{"formula": "Na4TiSe4", "sg": "Pnma", "xc": "DFT-HSE06", "calculated band gap [eV]": 3.1}
{"formula": "ferroelectric monopotassium phosphate", "xc": "DD-r2SCANH", "calculated band gap [eV]": 10.4, "experiment": "KH2PO4 (tetragonal paraelectric, I-42d): band gap 7.6 eV"}
{"formula": "AsTe2O6F", "sg": "Pmn21", "xc": "G0W0 with spin-orbit coupling", "calculated band gap [eV]": 5.2}
{"formula": "Rb2SnO3", "sg": "Cmcm", "xc": "DFT-HSE06", "calculated band gap [eV]": 4.0}
{"formula": "ZrSiTe", "sg": "P-3m1", "xc": "rev-vdW-DF2", "calculated band gap [eV]": 0.0}
{"formula": "stannite CCdTS", "xc": "DFT-HSE06", "calculated band gap [eV]": 1.1, "experiment": "band gap 1.4 eV (tetragonal)"}
{"formula": "CsAuO", "sg": "I4/mmm", "xc": "DFT-HSE06", "calculated band gap [eV]": 2.5}
{"formula": "Mg4Nb2O9", "sg": "P-3c1", "xc": "DFT-HSE06", "calculated band gap [eV]": 5.3}
{"formula": "RbOH (rubidium hydroxide)", "sg": "Cmc21", "xc": "DFT-HSE06", "calculated band gap [eV]": 5.5}
{"formula": "Cu2BeCl4", "sg": "I-42m", "xc": "DFT-r2SCAN", "calculated band gap [eV]": 2.5}
{"formula": "Ba2MgP2", "sg": "Ibam", "xc": "DFT-r2SCAN", "calculated band gap [eV]": 0.9}
{"formula": "K2O (potassium monoxide)", "sg": "Pnma", "xc": "r2SCAN+rVV10", "calculated band gap [eV]": 3.0}
{"formula": "MnAgAs", "sg": "P4/nmm", "xc": "DFT-HSE06", "calculated band gap [eV]": 0.9}
{"formula": "BeTh2O4Se", "sg": "Pbcm", "xc": "DFT-HSE06", "calculated band gap [eV]": 4.2}
{"formula": "Sm2OSeF2", "sg": "P63/m", "xc": "DFT-r2SCAN", "remark": "4f levels left out", "calculated band gap [eV]": 3.2}
{"formula": "Na3Br3(ClO2)2", "sg": "C2/m", "xc": "evGW0", "calculated band gap [eV]": 4.5}